Computed values

Pb₂TeO₅ (#15) by r2SCAN+rVV10 => volume 14.8 A^3/atom; vs measured: volume = 14.66 Å³/atom (diffraction)
GdMgAlO4 (Pnma) by r²SCAN => shear modulus μ 99 GPa, tensile modulus 253 GPa
L1₂-ordered Pd₃Ag by r²SCAN => incompressibility 159 GPa
Hf₃Cd₂B₄ (#164) by r²SCAN => net magnetization 0.00 Bohr magnetons per atom
ZrSi₃S₈ (#4) by r2SCAN+rVV10 => shear modulus μ 12 GPa, tensile modulus 30 GPa
TlRaBiTeO6 (F-43m) by G₀W₀@r2SCAN (with r2SCAN's spin-orbit coupling added) => calculated lowest direct energy gap at the G0W0 level including spin–orbit interaction 3.01 eV, calculated direct QP gap minus fundamental QP gap (G_0W_0, SOC included) 0.37 eV
La₄Y₂O₉ (#12) by r²SCAN => volume 15.4 A^3/atom
ZrVCu₄ (#216), hydrogen interstitial (Hᵢ) by r²SCAN => binding energy of a single interstitial H atom 0.08 eV, effective volume of one added hydrogen atom 2.7 Å3, net spin moment change of the simulation cell after inserting one hydrogen atom -0.57 μB, loss of net moment upon insertion of a single hydrogen atom 0.57 μB
KAuF6 (R-3), (11-20) surface by HSE06, with the vacuum from r2SCAN+rVV10 => HSE06 ionisation potential (IP) 10.76 eV, electron affinity χ of the lowest-energy surface calculated with HSE06 6.35 eV
Ag₂₂Cu₈TiTa₈MoTe₄₀ (#81), neutral copper vacancy (VCu), Cu-rich by r²SCAN => E_form 0.87 eV
Zn₃MoS₄ (#111) by HSE06 => E_f -0.58 eV per atom
BiRhS (#198) by HSE06 => calculated direct gap Eg^dir 1.31 eV, calculated band gap including spin-orbit coupling 0.76 eV
Hg₃(BF₄)₂F₄(1̄21) surface (#2) by r2SCAN+rVV10 => depth of the valence band maximum below the vacuum level in semilocal DFT 8.58 eV, EA (semi-local DFT) 6.20 eV
Cr₃Se₅ (#10) by r²SCAN => ρ_calc 5.54 g/cm^3, energy above the lowest-energy combination of other phases 108 meV atom⁻¹, E_coh 3.56 eV per atom, DOS(EF) 0.20 per eV per atom
Zn₇HfTaO₄N₅(010) surface (#9) by r²SCAN (remark: on (010), C next to Hf, H to Hf and O) => dissociative adsorption barrier of gas-phase CH₄ (r2SCAN) 0.06 eV, DFT-r2SCAN reaction barrier for CH₄ dissociation from the adsorbed molecular precursor 0.61 eV, r²SCAN transition state energy for dissociative chemisorption of CH₄ 0.06 eV
Pd₅Se₄ (#14) by r²SCAN => volume 18.9 A^3/atom